{"formula": "trigonal BaLaGa2Ge2", "sg": "P-3m1", "xc": "PET-OMat-S (machine-learned potential)", "remark": "without LO-TO splitting", "highest optical phonon frequency at Γ [1/cm]": 225}
{"formula": "tetragonal Pb2SnSiAs4", "sg": "I-4", "case": "keeping the Cd2SnSiAs4 lattice", "xc": "HSE06", "DOS near E_F (about ±0.2 eV) [states/eV per atom]": 0.195}
{"formula": "Sn4O", "sg": "Pm-3m", "xc": "r2SCAN", "calculated density [g/cm^3]": 7.007, "average nearest-neighbor distance ⟨d_NN⟩ [angstrom]": 2.643, "a [angstrom]": 4.881, "average distance from the Sn site to the atoms in its nearest-neighbour shell [angstrom]": 3.115}
{"formula": "rhombohedral SrThBr6", "sg": "R-3", "case": "-1% (0001) biaxial strain", "xc": "r2SCAN", "lowest optical-branch frequency at the BZ center (negative for an imaginary mode) [1/cm]": 36.25, "mean high-frequency relative permittivity": 3.182, "long-wavelength refractive index n_∞ averaged over polarisation directions": 1.784, "extraordinary minus ordinary refractive index": 0.006}
{"formula": "hexagonal BaAlInO4", "sg": "P63", "xc": "PBEsol", "mean high-frequency relative permittivity": 3.494, "long-wavelength refractive index n_∞ averaged over polarisation directions": 1.869, "extraordinary minus ordinary refractive index": -0.057}
{"formula": "LiCu2Si", "sg": "Fm-3m", "xc": "PBEsol", "remark": "without LO-TO splitting", "highest optical phonon frequency at Γ [1/cm]": 448}
{"formula": "orthorhombic Mo4Cu3Pt", "sg": "Fmm2", "xc": "HSE06", "calculated band-gap energy [eV]": 0.0}
{"formula": "Ba2MgB2O6", "sg": "R-3m", "xc": "r2SCAN", "a [angstrom]": 5.352, "lattice parameter c [angstrom]": 16.57, "calculated density [g/cm^3]": 5.050, "average nearest-neighbor distance ⟨d_NN⟩ [angstrom]": 1.698, "average nearest-neighbor distance around B (CN = 3) [angstrom]": 1.386, "expt.": "a = 5.343, c = 16.52 Å (X-ray diffraction)"}
{"formula": "ScAsO3", "sg": "R3m", "case": "on the lattice of YAsO3", "xc": "PBEsol", "remark": "without LO-TO splitting", "highest optical phonon frequency at Γ [1/cm]": 650}
{"formula": "tetragonal Pt2AuLi3", "sg": "P4/mmm", "case": "at 3 GPa", "xc": "CHGNet 0.3.0 (machine-learned potential)", "remark": "without LO-TO splitting", "highest optical phonon frequency at Γ [1/cm]": 407}
{"formula": "trigonal Sc2O", "sg": "P-3m1", "xc": "HSE06", "DOS near E_F (about ±0.2 eV) [states/eV per atom]": 0.620, "average electron speed at the Fermi level [10⁵ m/s]": 3.692}
{"formula": "trigonal Pb3Hf2ZrO9", "sg": "P3m1", "xc": "PBEsol", "static dielectric constant κ": 48}